Calculations on SrPtF (space group R-3m) with DFT-r2SCAN yield a density of 8.052 g/cm³, a mean distance to the nearest neighbour of 2.475 Å, a lattice constant a of 4.296 Å, a lattice constant c of 23.35 Å and a mean distance from the Sr site to its 4 nearest neighbours of 2.596 Å. Calculations on trigonal LuLaO3 (space group #156) with DFT-r2SCAN yield a calculated band gap of 4.56 eV. In experiments on LuLaO3 (perovskite, Pnma), the optical gap is 5.6 eV. Calculations on orthorhombic Co4CaSrGe4 (space group #65) with HSEsol yield a volume of 16.0 Å³ per atom. Calculations on monoclinic Gd2Si2O7 (space group #12) (+1.5% biaxial strain in the (100) plane) with r²SCAN+SOC yield a calculated band gap of 4.71 eV. Calculations on hexagonal Pd2B (space group #194) with PET-OMat-S (machine-learned potential) yield a volume of 12.7 Å³ per atom. Experimentally, Pd2B (Pnnm) has a volume of 12.47 Å³/atom (diffraction). Calculations on LuWN3 (space group P21/m) with PET-MAD-S 1.6 (machine-learned potential) yield a formation energy of -1.17 eV per atom. With DFT-PBEsol, we obtain for hexagonal NiRu3Mo2 (space group #187) (+6.75% shear strain between [11-20] and [1-100]) a magnetic moment of 0.00 μB per atom. With HSE03, we obtain for CsK5Bi2 (space group P3m1) a calculated band gap of 0.28 eV. Calculations on monoclinic Ba3SiSe2S2O (space group #8) with MACE-MPA-0 (machine-learned potential) yield a shear modulus (Hill average) of 15.36 GPa, a Young's modulus (Hill average) of 39.76 GPa, a highest zone-centre vibration of the computed cell of 856.4 cm⁻¹, an energy of mixing from Ba3SiS4O and Ba3SiSe4O in the R3m structure of -2.266 meV/atom, a Poisson's ratio (Hill average) of 0.294 and a longitudinal speed of sound in a polycrystal of 3.539 km/s. Calculations on cubic Cu3V (space group #225) with DFT-PBEsol yield a formation energy of 0.15 eV per atom. With AM05, we obtain for GaAl4P5 (space group I-4) (-0.5% biaxial strain in the (110) plane) a calculated band gap of 1.45 eV. Calculations on monoclinic BiPTe2S (space group #10) with revTPSS (remark: doubtful: it includes the strain energy of another functional's geometry) yield a formation energy of -0.04 eV per atom. With optB88-vdW, we obtain for hexagonal NbTe (space group #187) a calculated band gap of 0.00 eV. Calculations on cubic RuMoVTa (space group #216) with DFT-r2SCAN yield a phonon-limited resistivity at 300 K of 18.4 μΩ cm. With DFT-PBEsol, we obtain for ZnHgTi2O6 (space group R3) a hole mass (harmonic mean over directions) of 1.433 m_e, a shear modulus (Hill average) of 35.37 GPa, a Young's modulus (Hill average) of 99.01 GPa, a highest zone-centre vibration of the computed cell of 673.7 cm⁻¹, a Poisson's ratio (Hill average) of 0.400 and a longitudinal speed of sound in a polycrystal of 5.558 km/s. Calculations on orthorhombic PtTa5 (space group #65) with PET-OMat-S (machine-learned potential) yield a lowest optical phonon at the zone centre (negative if imaginary) of 88.23 cm⁻¹. With MS-PBEl, we obtain for rhombohedral PdMo2Te3Se3 (space group #146) (remark: doubtful: it includes the strain energy of another functional's geometry) a formation energy of -0.10 eV per atom. Calculations on tetragonal SnZnCu2S4 (space group #82) (-2.4% biaxial strain in the (001) plane) with DFT-HSE06 yield a calculated smallest direct gap of 1.326 eV. Calculations on monoclinic Sc8Si3C3 (space group #5) with SG4 yield a volume of 16.5 Å³ per atom. Calculations on cubic TaHf3P (space group #221) with DFT-PBEsol yield a formation energy of 0.00 eV per atom. Calculations on orthorhombic AlGa3PAs3 (space group #38) (-0.75% biaxial strain in the (001) plane) with DFT-HSE06 yield a longest distance from Ga to its first shell of neighbours of 2.459 Å and a strain normal to the (001) plane of 0.654 %. With DFT-PBEsol, we obtain for orthorhombic Ni2AuSr2 (space group #71) a density of states within about 0.2 eV of the Fermi level of 0.546 states/eV per atom, a shear modulus (Hill average) of 28.30 GPa, a Young's modulus (Hill average) of 74.28 GPa, a Drude plasma energy (mean over directions) of 3.429 eV, a resistivity times mean free path, ρλ (mean over directions) of 18.74 10⁻¹⁶ Ω m² and a Poisson's ratio (Hill average) of 0.312. With DFT-r2SCAN, we obtain for trigonal Nb2Ta2CN (space group #156) (+2% biaxial strain in the (11-20) plane) a lowest optical phonon at the zone centre (negative if imaginary) of 65.15 cm⁻¹. With DFT-r2SCAN, we obtain for orthorhombic CrV2Nb3 (space group #65) a density of 7.790 g/cm³, a mean distance to the nearest neighbour of 2.659 Å, a lattice constant a of 4.288 Å, a lattice constant b of 13.69 Å, a lattice constant c of 3.141 Å and a mean distance from V to its 8 nearest neighbours of 2.727 Å.